First-principles data

Cu7Si2 [P-3m1] (at 3 GPa) was studied in r2SCAN, where its DOS near EF (about ±0.2 eV) equals 0.226 states/eV per atom.
Within LDA, V5Pd [P4/mmm] is found to have a DOS near EF (about ±0.2 eV) of 1.150 states/eV per atom.
monoclinic WMoP2As2 [Cm, no. 8] ((010) biaxial strain, ε = +2.25%) was studied in LDA, where its DOS near EF (about ±0.2 eV) equals 0.185 states/eV per atom.
A15 Cr3Pt [Pm-3n, no. 223] ((111) biaxial strain, ε = +1.5%) was studied in rSCAN, where its DOS near EF (about ±0.2 eV) equals 1.444 states/eV per atom.
Ta2TiSiC4 [P3m1] (+1% biaxial strain in the (10-10) plane) was studied in r2SCAN, where its DOS near EF (about ±0.2 eV) equals 0.463 states/eV per atom, its ΔE vs. the undeformed cell equals 2.503 meV per atom and its avg. in-plane stress (+ = tension) equals 3.089 GPa.
monoclinic Ag7Al3 [C2/m, no. 12] (strained +0.75% in shear between [001] and [010]) was studied in PBEsol (remark: doubtful), where its DOS near EF (about ±0.2 eV) equals 0.238 states/eV per atom.
tetragonal Zr2CrAg [P4/mmm, no. 123] was studied in vdW-DF3-opt2, where its DOS near EF (about ±0.2 eV) equals 1.049 states/eV per atom and its Fermi velocity averaged over the Fermi surface equals 2.964 10⁵ m/s.
monoclinic La3Au2Sn4 [C2/m, no. 12] was studied in optB88-vdW, where its DOS near EF (about ±0.2 eV) equals 0.526 states/eV per atom.
tetragonal FeNi3 [I4/mmm, no. 139] was studied in LDA, where its DOS near EF (about ±0.2 eV) equals 1.060 states/eV per atom, its Fermi velocity averaged over the Fermi surface equals 2.292 10⁵ m/s, its spin polarization ratio near the Fermi energy equals -64.71 % and its largest local magnetic moment (spin contribution) equals 2.669 Bohr magnetons. When FeNi3 (Pm-3m) is measured, the ordered moment is 2.75 μB (for Fe, neutron diffraction).
MgCd [P4/mmm] was studied in r2SCAN, where its DOS near EF (about ±0.2 eV) equals 0.312 states/eV per atom, its Fermi velocity averaged over the Fermi surface equals 12.94 10⁵ m/s, its G_VRH equals 11.22 GPa, its modulus of elasticity (Hill average) equals 31.26 GPa, its total energy with respect to the Pmma structure equals 14.25 meV per atom and its Poisson's ratio (Voigt–Reuss–Hill average) equals 0.393.
Within PBEsol, MnFePtNi5 [P4/mmm] is found to have a DOS near EF (about ±0.2 eV) of 0.793 states/eV per atom, a spin polarization ratio near the Fermi energy of -33.37 % and a largest local magnetic moment (spin contribution) of 3.271 Bohr magnetons.
Within PBEsol, InS [I4/mmm] (at 1 GPa) is found to have a DOS near EF (about ±0.2 eV) of 0.061 states/eV per atom.
Sc2InS [R-3m] was studied in HSE06, where its DOS near EF (about ±0.2 eV) equals 0.384 states/eV per atom, its Fermi velocity averaged over the Fermi surface equals 4.741 10⁵ m/s, its G_VRH equals 49.10 GPa, its modulus of elasticity (Hill average) equals 122.8 GPa, its elastic modulus C11 equals 142.5 GPa and its elastic modulus C12 equals 32.16 GPa.
Within r2SCAN, La2Pd4Al3Si [P-4m2] (+2.4% biaxial strain in the (100) plane) is found to have a DOS near EF (about ±0.2 eV) of 0.591 states/eV per atom, a ΔE vs. the undeformed cell of 10.89 meV per atom and an avg. in-plane stress (+ = tension) of 3.713 GPa.
Na2LiNiH6 [Fm-3m] (at 6 GPa) was studied in PBEsol, where its DOS near EF (about ±0.2 eV) equals 0.256 states/eV per atom.
Within HSEsol, orthorhombic Zr2S3Se [Fmm2, no. 42] (at p = 12 GPa) is found to have a DOS near EF (about ±0.2 eV) of 0.322 states/eV per atom.
Mn2CSb [P63/mmc] was studied in r2SCAN+SOC, where its DOS near EF (about ±0.2 eV) equals 0.472 states/eV per atom, its largest local magnetic moment (spin contribution) equals 2.800 Bohr magnetons and its largest orbital moment magnitude on any atom equals 0.017 Bohr magnetons.
Within PBEsol, In3BiTe4 [I4/mmm] (remark: doubtful) is found to have a DOS near EF (about ±0.2 eV) of 0.547 states/eV per atom.
tetragonal Ni8Mg [I4/mmm, no. 139] (in the Ni8Al lattice) was studied in HSE06, where its DOS near EF (about ±0.2 eV) equals 0.226 states/eV per atom, its spin polarization ratio near the Fermi energy equals -6.53 % and its largest local magnetic moment (spin contribution) equals 0.792 Bohr magnetons.
cubic USi3 [Pm-3m, no. 221] was studied in r2SCAN, where its DOS near EF (about ±0.2 eV) equals 0.687 states/eV per atom and its Fermi velocity averaged over the Fermi surface equals 4.580 10⁵ m/s.
hexagonal Hf2CAs [P63/mmc, no. 194] was studied in HSE06, where its DOS near EF (about ±0.2 eV) equals 0.369 states/eV per atom, its G_VRH equals 121.2 GPa, its modulus of elasticity (Hill average) equals 297.7 GPa, its elastic modulus C11 equals 300.2 GPa, its elastic modulus C12 equals 95.73 GPa and its elastic modulus C13 equals 128.6 GPa.
Within HSE06, monoclinic Li3AuZn [C2/c, no. 15] is found to have a DOS near EF (about ±0.2 eV) of 0.278 states/eV per atom.
rhombohedral NbTa2VC3 [R3m, no. 160] was studied in optB88-vdW, where its DOS near EF (about ±0.2 eV) equals 0.485 states/eV per atom.
Ga2B2N3As [P3m1] (at 4 GPa) was studied in r2SCAN+rVV10, where its DOS near EF (about ±0.2 eV) equals 0.222 states/eV per atom.